delafossite CuScO2 (space group R-3m, #166), +1.5% equibiaxial strain in (11-20); r2SCAN meta-GGA; cell volume per atom 13.1 Å3/atom [expt.: unstrained CuScO2 (R-3m): volume 12.75 Å³/atom (diffraction)]
C8H6Te2 (space group P21/c); r2SCAN+rVV10; cell volume per atom 13.3 Å3/atom